Formula	Symmetry	System	Method	Remark	Result	measured
Ni3CoSi4	Pm, no. 6	+3% biaxial strain in the (010) plane	DFT (PBE)	-	N(E) within ~0.2 eV of E_F 0.333 states/eV per atom; elastic strain energy 7.096 meV atom⁻¹; mean biaxial stress (tension positive) 3.697 GPa	-
CoRh	P3m1, no. 156	-	MACE-MPA-0 (machine-learned potential)	-	average volume per atom 12.9 Å³ per atom	-
Chevrel-phase Mo6NaSe8	-	+1% biaxial strain in the (10-10) plane	MACE-MPA-0 (machine-learned potential)	-	average volume per atom 21.7 Å³ per atom	unstrained Mo6NaSe8 (R-3): volume = 20.66 Å³/atom (300 K, diffraction)
beta-brass (ZnCu)	Pm-3m, no. 221	-	DFT (PBEsol)	-	average volume per atom 12.4 Å³ per atom	volume = 12.77 Å³/atom (diffraction)
ZrHf	R-3m, no. 166	-	SCAN	-	N(E) within ~0.2 eV of E_F 1.408 states/eV per atom; avg. Fermi velocity v_F 4.725 10⁵ m/s	-
gamma′-Fe4C	-	-	DFT (PBEsol)	-	N(E) within ~0.2 eV of E_F 1.016 states/eV per atom; spin polarization near E_F -73.42 %; largest local magnetic moment (spin contribution) 3.016 Bohr magnetons	-
Nb2LiNaO6	R3, no. 146	-	RPBE	-	calculated minimum vertical band gap 3.200 eV	-
B2 RhAl	-	-	DFT (PBEsol)	-	N(E) within ~0.2 eV of E_F 0.268 states/eV per atom	-
Sn2GeSiO8	Cmmm, no. 65	+2.4% uniaxial strain along [001], other dimensions held	HSE06@PBE	-	calculated minimum vertical band gap 2.914 eV	-
InAl5Te3Se3	-	sheet, +1% biaxial strain in its plane	HSE06@PBE	-	calculated minimum vertical band gap 2.394 eV	-
NbLu3O7	Cmmm, no. 65	-	WC	-	calculated minimum vertical band gap 2.594 eV	NbLu3O7 (alloy, Fm-3m): band gap = 3.8 eV (absorption edge in optical transmission)
ScGaN2	P3m1	+3% biaxial strain in the (11-20) plane	MACE-MPA-0 (machine-learned potential)	-	average volume per atom 13.6 Å³ per atom	-
CoFeO2	P4/mmm, no. 123	-	DFT (PBEsol)	not the ground state	net magnetic moment μ 1.73 μB/atom	-
GeSiO4	C2, no. 5	+3% biaxial strain in the (010) plane	MACE-MPA-0 (machine-learned potential)	-	average volume per atom 17.4 Å³ per atom	-
SnSiO4	P2, no. 3	+1% uniaxial strain along [010]	DFT (PBEsol)	-	directionally averaged hole effective mass (harmonic mean) 5.146 m_e; elastic strain energy 0.007 meV atom⁻¹; σ (uniaxial, tension positive) 0.321 GPa	-
SnSiC2	P3m1, no. 156	-	MACE-MPA-0 (machine-learned potential)	-	average volume per atom 13.4 Å³ per atom	-